DFT results

Ti<sub>3</sub>SnN (Pm-3m)
functional: r²SCAN
crystal density: 6.17 g/cm3
energy relative to the most stable decomposition products: 96 meV/atom
E<sub>coh</sub>: 5.40 eV atom⁻¹
density of states at the Fermi energy: 0.74 per eV per atom

alpha-gallium germanium telluride
functional: r2SCAN+rVV10
crystal density: 5.38 g/cm3
energy relative to the most stable decomposition products: -3 meV/atom
E<sub>coh</sub>: 3.47 eV atom⁻¹
measured: density 5.46 g/cm³ (rhombohedral, calculated from lattice parameters, X-ray)

Na2PdH4 (I4/mmm)
functional: r²SCAN
E<sub>form</sub>: -0.32 eV atom⁻¹

Rb2Mg2S3 (C2/m)
functional: AFQMC on cohesion (against r2SCAN+rVV10)
change in cohesive energy on going from DFT to auxiliary-field QMC: -0.10 eV atom⁻¹

LiInO<sub>2</sub> (lithium indate) (P4/nmm)
functional: r²SCAN
calculated bandgap energy: 1.76 eV
measured: LiInO2 (tetragonal, I41/amd): band gap 4.0 eV (powder, UV-vis diffuse reflectance)

NbRh5 (Cmmm)
functional: r²SCAN
E<sub>form</sub>: -0.38 eV atom⁻¹

Ba(BF<sub>4</sub>)<sub>2</sub> (barium tetrafluoroborate) (C2/m)
functional: r²SCAN
crystal density: 3.73 g/cm3
energy relative to the most stable decomposition products: -87 meV/atom
E<sub>coh</sub>: 5.45 eV atom⁻¹

6H-BaTcO<sub>3</sub> (P6<sub>3</sub>/mmc), (10-10) surface
functional: r²SCAN
surface formation energy: 1.38 J m⁻²

Fe<sub>6</sub>CoGe (R3m)
functional: r²SCAN
E<sub>form</sub>: -0.08 eV atom⁻¹

MnSb<sub>2</sub>F<sub>12</sub> (P-1)
functional: r2SCAN+rVV10
E<sub>form</sub>: -2.60 eV atom⁻¹

full-Heusler Li<sub>2</sub>TlBi, (331) surface
functional: r²SCAN
surface formation energy: 0.38 J m⁻²

Al2CTe (I-42d)
functional: r2SCAN+rVV10
net magnetic moment μ: 0.00 μB/atom